Within MACE-MPA-0 (machine-learned potential), RhTi2Si2 (space group No. 127) is found to have a formation energy of -0.9 eV/atom. Within LDA, In substituting for Sn (next to 2 Ge and 2 Sn) in Sn3SiGe4 (space group Pmm2) (1 in 12) is found to have an electronic DOS in a window of about ±0.4 eV centered on the Fermi energy of 0.125 states/eV per atom. Within r2SCAN+rVV10, a hafnium dopant on a titanium site in Ti2Ba2O5 (space group No. 123) (1 in 8) is found to have an electronic DOS in a window of about ±0.4 eV centered on the Fermi energy of 0.348 states/eV per atom. Within PBEsol, Cu2Pd5Ti(100) surface (space group No. 139) (5.9 Å film) is found to have an electronic DOS in a window of about ±0.2 eV centered on the Fermi energy of 0.568 states/eV per atom. CoRu5(10-10) surface (space group No. 155) (8.0 Å film) was studied in HSE06, where its work function equals 4.3 eV. Within MS-PBEl, a neutral Ge-on-Te antisite (next to 1 Ag, 2 Ge and 3 La) in LaAgGeTe3 (space group P21/m) (24-atom cell, from the pure elements) (remark: doubtful: it includes the strain energy of another functional's geometry) is found to have a formation energy E_f of 2.4 eV. AlGa2Hf2(100) surface (space group No. 43) (11.6 Å film) was studied in mBEEF, where its electronic DOS in a window of about ±0.2 eV centered on the Fermi energy equals 0.578 states/eV per atom. Within r2SCAN, BaLaSr2Zn (space group Cmcm) is found to have an electronic DOS in a window of about ±0.4 eV centered on the Fermi energy of 1.135 states/eV per atom and an E_mix (ref. Ba2Sr2Zn and La2Sr2Zn, both I4/mmm) of 33.44 meV atom⁻¹. A neutral P vacancy (site 1 of 4) in In5AlP4Sb2 (space group P3m1) (36-atom cell, from the pure elements) was studied in r2SCAN+D3(BJ)-ATM+SOC (remark: doubtful: it includes the strain energy of another functional's geometry), where its formation energy E_f equals 2.3 eV. Cr2As(100) surface (space group No. 129) (7.0 Å film) was studied in PET-OMat-S (machine-learned potential), where its surface energy γ equals 1.6 J/m². Within PET-OMAD-S (machine-learned potential), CdLi2SiTe4 (space group No. 121) is found to have a c44 of 10.36 GPa, a highest zone-center phonon frequency of the computed cell of 373.4 cm⁻¹, a Poisson's ratio (Voigt–Reuss–Hill average) of 0.337, an aggregate compressional wave velocity VP of 3.075 km/s, a transverse sound velocity vt of the polycrystalline aggregate of 1.526 km/s and a Debye temperature (elastic) of 164.7 K. Within r2SCAN, PdScSi(001) surface (space group No. 62) (11.2 Å film) is found to have an electronic DOS in a window of about ±0.2 eV centered on the Fermi energy of 0.679 states/eV per atom. Within HSE06, a vanadium dopant on a titanium site in Cu3Ni4Ti (space group No. 69) (1 in 4) is found to have a ΔE_sub of 1.0 eV. Within HSE06, a neutral vacant molybdenum site in Mo3S3Br (space group No. 148) (28-atom cell) is found to have an electronic DOS in a window of about ±0.4 eV centered on the Fermi energy of 0.248 states/eV per atom. Within HISS, the (0001) surface of Ag3ZnIn3 (space group P63/mmc) (8.9 Å film) (remark: doubtful: it includes the strain energy of another functional's geometry) is found to have a surface energy γ of 0.7 J/m². PtGdSi (space group No. 109) was studied in PBEsol, where its total magnetic moment per atom equals 2.4 μB/atom. Within HSE06, Al substituting for Pb in PbTe3 (space group P4/nmm) (1 in 8) is found to have a ΔE_sub of -0.2 eV. Within r2SCAN, a neutral vacant carbon site in V2Nb2CN3 (space group No. 156) (32-atom cell) is found to have an average outward relaxation of the first-neighbor shell around the defect of 0.031 Å and a largest displacement magnitude among host-lattice atoms of 0.108 Å. Sr2Cu3O5 (space group Cmmm) was studied in MACE-MPA-0 (machine-learned potential), where its volume per atom equals 14 A^3/atom. In experiments on Sn2FeZr6 (P-62m), a = 7.994, c = 3.465 Å (polycrystal, powder X-ray diffraction). Sn2FeZr6 (space group No. 189) was studied in r2SCAN, where its cell length a equals 8.015 Å, its c lattice constant equals 3.464 Å, its volumetric mass density equals 7.244 g/cc, its avg. NN distance rNN equals 2.823 Å and its mean separation ⟨d⟩ between zirconium and its 2 closest neighbors equals 2.799 Å. Within GAM, SnTi3C (space group No. 12) is found to have an electronic DOS in a window of about ±0.4 eV centered on the Fermi energy of 0.971 states/eV per atom. A neutral vacant indium site in AlInS3 (space group No. 194) (30-atom cell) was studied in revTPSS (remark: doubtful: the moment doesn't fit the electron count, so bands are partly filled on this k-mesh), where its M_tot per cell equals 2.21 Bohr magnetons and its maximum atom-resolved spin moment equals 0.277 Bohr magnetons. Within r2SCAN, an arsenic dopant on a germanium site in Si2GeSn (space group No. 164) (1 in 8) is found to have a ΔE_sub of 0.5 eV. Within HSE06, SnHf2N4 (space group No. 63) is found to have a volume per atom of 12 A^3/atom.